DFT (LDA) run on ordered Si0.5Sn0.5 (space group R-3m) finished: lowest Γ-point phonon frequency excluding acoustic modes (imaginary reported as negative) = 50.93 1/cm
DFT (PBE) run on manganese sulfide (MnS2) (space group Pnnm), +3% biaxial strain parallel to (001) finished: maximum first-shell S–neighbour separation r_max = 2.476 Å, strain component in the direction normal to (001) = -1.174 %
PET-OMAD-S+D3(BJ) (machine-learned potential) run on Mg2RbAsSe (space group I-4m2), -1.5% biaxial strain parallel to (001) finished: volume = 29.9 Å3/atom
PET-OMat-S (machine-learned potential) run on potassium sodium silicide (KNaSi7) (space group P3m1) finished: G_H = 17.68 GPa, modulus of elasticity (Hill average) = 45.24 GPa, elastic stiffness c11 = 52.92 GPa, elastic stiffness c12 = 16.07 GPa, elastic stiffness c13 = 26.51 GPa, elastic stiffness c33 = 72.00 GPa
SevenNet-l3i5 (machine-learned potential) run on barium mercury iron sulfide (Ba2HgFeS4) (space group P4/mmm), +0.5% biaxial strain parallel to (110) finished: ΔE vs. the undeformed cell = 0.355 meV/atom, mean in-plane stress σ_∥ (positive = tensile) = 0.381 GPa
rev-vdW-DF2 run on molybdenum niobium nitride (MoNbN2) (space group P4/mmm), cell parameters taken from ZrNbN2 finished: density of states within about 0.2 eV of the Fermi energy = 0.749 states/eV per atom, avg. Fermi velocity v_F = 4.735 10⁵ m/s, highest spin moment of any atom = 0.000 Bohr magnetons
DFT (PBEsol) run on titanium niobium oxide (TiNbO4) (space group I-4m2) finished: density of states within about 0.2 eV of the Fermi energy = 0.575 states/eV per atom, degree of spin polarisation around E_F = 58.06 %, highest spin moment of any atom = 0.406 Bohr magnetons
MACE-MPA-0 (machine-learned potential) run on ordered Rb0.5K0.5O4Br (space group R3m) (remark: doubtful: it includes the strain energy of another functional's geometry) finished: formation energy from the elements = -0.52 eV atom⁻¹
hybrid DFT (HSE06) run on Ca2Ir2O5 (space group Pbam), on the lattice of Ca2Co2O5 finished: computed E_gap = 0.00 eV
DFT (PBEsol) run on orthorhombic InS (remark: without LO-TO splitting) finished: maximum zone-center phonon frequency (no LO-TO splitting) = 320 1/cm; vs measured: highest zone-centre phonon = 317.6 cm⁻¹ (single crystal, 300 K, Raman scattering)
DFT (PBE) run on TlGaSeTe (space group Ima2) finished: density = 6.617 g cm⁻³, mean nearest-neighbour distance = 2.746 Å
HSE06@PBE run on MgSnO2 (space group P3m1) finished: computed direct band gap = 1.687 eV
WC run on ordered In0.5Ga0.5P0.25Sb0.25As0.5 (space group C2), at a pressure of 6 GPa finished: computed direct band gap = 0.219 eV
DFT (LDA) run on tantalum tungsten chromium carbide (TaWCrC) (space group P-3m1), P-3m1 chemical order, 17% hetero-pairs finished: density = 14.18 g cm⁻³, mean nearest-neighbour distance = 2.251 Å, unit-cell edge length a = 2.973 Å, cell parameter along the c axis = 26.24 Å
hybrid DFT (HSE06) run on ordered InP0.5As0.5 (space group P3m1) finished: computed E_gap = 0.42 eV
hybrid DFT (HSE06) run on Pb2MnHgO4 (space group P4/mmm), at 5 GPa finished: highest spin moment of any atom = 2.902 Bohr magnetons
PBE+D3(BJ)+U run on orthorhombic ZnSiN2 (space group Pna21) finished: volume = 9.9 Å3/atom
Stillinger-Weber (force field) run on ordered Hg0.25Zn0.75Te (space group P3m1), +3% biaxial strain parallel to (11-20) finished: ΔE vs. the undeformed cell = 12.27 meV/atom, mean in-plane stress σ_∥ (positive = tensile) = 2.150 GPa
AM05 run on ordered Sn0.2Si0.8C (space group I-4) finished: harmonic average of the effective mass of holes over crystal directions = 0.478 m₀
PBE+D3(BJ) run on zinc-blende CuI, sphalerite-type input structure finished: unit-cell edge length a = 5.971 Å, density = 5.942 g cm⁻³, mean nearest-neighbour distance = 2.585 Å, minimum nearest-neighbour distance for Cu = 2.585 Å; vs measured: a = 6.054 Å (zincblende), density = 5.68 g/cm³ (marshite, γ, sphalerite type)
SevenNet-0+D3(BJ) (machine-learned potential) run on reidite (ZrSiO4) (space group I41/a), +0.5% biaxial strain parallel to (001) finished: ΔE vs. the undeformed cell = 0.660 meV/atom, mean in-plane stress σ_∥ (positive = tensile) = 2.112 GPa
DFT (PBEsol) run on pyrochlore Sc2Si2O7, at a pressure of 6 GPa finished: electron band mass = 1.67 m₀
PET-OMAD-S (machine-learned potential) run on β-WP2, under uniaxial strain of +2.4% in the [100] direction finished: ΔE vs. the undeformed cell = 5.727 meV/atom, stress along the uniaxial loading direction (positive for tension) = 5.259 GPa
MACE-MPA-0+D3(BJ) (machine-learned potential) run on t-Se, +0.5% biaxial strain parallel to (0001) (remark: doubtful: it relaxed to a cell whose proportions differ from the given one's by over 8%) finished: volume = 28.9 Å3/atom; vs measured: unstrained Se (P3121): volume = 27.26 Å³/atom (diffraction)